Simulation summary

formula	space group	system	observed	functional	result
CsK3	Fm-3m	-	-	PW91	lowest optical phonon at the zone centre (negative if imaginary) 45.52 cm⁻¹
WMo2C3	P-6m2	at 3 GPa	-	DFT (PBEsol)	lowest optical phonon at the zone centre (negative if imaginary) 171.5 cm⁻¹
GeSi2	Imma, no. 74	under 3 GPa	-	GFN1-xTB (tight binding)	lowest optical phonon at the zone centre (negative if imaginary) 81.68 cm⁻¹
Zr3Te2S	R32	+0.8% biaxial strain in the (0001) plane	-	PET-OMat-S (machine-learned potential)	lowest optical phonon at the zone centre (negative if imaginary) 106.4 cm⁻¹
WO3	P4/nmm	-3% biaxial strain in the (001) plane, other dimensions held	-	SevenNet-0 (machine-learned potential)	lowest optical phonon at the zone centre (negative if imaginary) -173.6 cm⁻¹
ordered ZnSe0.5S0.5	P63mc, no. 186	-	-	DFT (PBEsol)	lowest optical phonon at the zone centre (negative if imaginary) 39.42 cm⁻¹; mean electronic relative permittivity 6.660; long-wavelength refractive index (mean over directions) 2.581
tetragonal BaTiO3	-	cell parameters taken from PbTiO3	unstrained BaTiO3 (P4mm): refractive index = 2.4 (average); unstrained BaTiO3 (tetragonal perovskite, P4mm): electronic permittivity = 5.3 (single crystal, ellipsometry); unstrained BaTiO3 (tetragonal, P4mm): size of the birefringence = 0.072 (single crystal, at 546.1 nm)	DFT (PBEsol)	lowest optical phonon at the zone centre (negative if imaginary) 171.8 cm⁻¹; mean electronic relative permittivity 5.968; long-wavelength refractive index (mean over directions) 2.443; birefringence (extraordinary less ordinary index) -0.206
B2 MgAg	-	(111) biaxial strain, ε = -0.75%	-	vdW-DF-C09	lowest optical phonon at the zone centre (negative if imaginary) 224.5 cm⁻¹
PbHgS2	P3m1, no. 156	-	-	PET-OMat-S (machine-learned potential)	lowest optical phonon at the zone centre (negative if imaginary) 15.96 cm⁻¹
Au2InGaO4	C2/m	-	-	MACE-MPA-0 (machine-learned potential)	lowest optical phonon at the zone centre (negative if imaginary) 44.06 cm⁻¹
SrAl2Te4	I422, no. 97	cell parameters taken from BaAl2Te4	-	PET-OMat-S (machine-learned potential)	lowest optical phonon at the zone centre (negative if imaginary) 33.80 cm⁻¹
Al2NP	R3m, no. 160	+0.5% [1-100] uniaxial strain	-	DFT (PBEsol)	lowest optical phonon at the zone centre (negative if imaginary) 147.6 cm⁻¹
ordered Cd0.5Zn0.5S	P-4m2, no. 115	-4.5% [100] uniaxial strain	-	PBE+D3	lowest optical phonon at the zone centre (negative if imaginary) 64.71 cm⁻¹
Cd2Ge2SSeTe2	Pmm2, no. 25	-	-	PET-OMat-S (machine-learned potential)	lowest optical phonon at the zone centre (negative if imaginary) -177.3 cm⁻¹
Pb2SnS2Se	Imm2, no. 44	-	-	DFT-LDA	lowest optical phonon at the zone centre (negative if imaginary) -66.73 cm⁻¹
defect chalcopyrite ZnAl2Se4	-	-2% [001] uniaxial strain	-	DFT (r2SCAN)	lowest optical phonon at the zone centre (negative if imaginary) 85.64 cm⁻¹
PbGa5P4	R3m	-	-	SevenNet-0 (machine-learned potential)	lowest optical phonon at the zone centre (negative if imaginary) 21.07 cm⁻¹
Hg2ZnTe3	C2, no. 5	+0.5% [100] uniaxial strain	-	DFT (PBE)	lowest optical phonon at the zone centre (negative if imaginary) 22.94 cm⁻¹
KLaRu2O6	Amm2	+3.6% biaxial strain in the (001) plane, other dimensions held	-	DFT (PBEsol)	lowest optical phonon at the zone centre (negative if imaginary) 89.68 cm⁻¹
BaMgZrTiO6	F-43m	-	-	MACE-MPA-0 (machine-learned potential)	lowest optical phonon at the zone centre (negative if imaginary) -246.8 cm⁻¹
Hg6S3Te2Se	P31m	on the lattice of Cd6S3Te2Se	-	PET-OMAD-S (machine-learned potential)	lowest optical phonon at the zone centre (negative if imaginary) 11.54 cm⁻¹
Ga2AlAs2Sb	P3m1, no. 156	+0.5% [11-20] uniaxial strain	-	PET-OMat-S (machine-learned potential)	lowest optical phonon at the zone centre (negative if imaginary) 46.25 cm⁻¹
TaWMo2Se8	Pmm2, no. 25	-	-	GFN1-xTB (tight binding)	lowest optical phonon at the zone centre (negative if imaginary) 16.98 cm⁻¹
Ge3Si5	Amm2	-0.8% uniaxial strain along [010]	-	GFN1-xTB (tight binding)	lowest optical phonon at the zone centre (negative if imaginary) 64.70 cm⁻¹
NbAlB4	Pmmm, no. 47	-	-	MACE-MPA-0 (machine-learned potential)	lowest optical phonon at the zone centre (negative if imaginary) 161.5 cm⁻¹
ZrTiSiGe	Pm, no. 6	-	-	MACE-MPA-0 (machine-learned potential)	lowest optical phonon at the zone centre (negative if imaginary) 118.5 cm⁻¹
Cu2SnGeO6	R3, no. 146	-	-	SevenNet-0 (machine-learned potential)	lowest optical phonon at the zone centre (negative if imaginary) 68.59 cm⁻¹
1T-HfS2	-	(0001) biaxial strain, ε = -2%	-	PBE+D3(BJ)	lowest optical phonon at the zone centre (negative if imaginary) 158.7 cm⁻¹
In4Al2N3As3	Cm, no. 8	-	-	SevenNet-l3i5 (machine-learned potential)	lowest optical phonon at the zone centre (negative if imaginary) 51.50 cm⁻¹
BN	P-6m2, no. 187	-	-	GFN1-xTB (tight binding)	lowest optical phonon at the zone centre (negative if imaginary) 10.22 cm⁻¹
Ag2InAlO4	P-6m2	-	-	MACE-MPA-0+D3(BJ) (machine-learned potential)	lowest optical phonon at the zone centre (negative if imaginary) 23.42 cm⁻¹
sinoite (Si2N2O)	-	under uniaxial strain of +2% in the [100] direction, other dimensions fixed	-	DFT (PBE)	lowest optical phonon at the zone centre (negative if imaginary) 180.9 cm⁻¹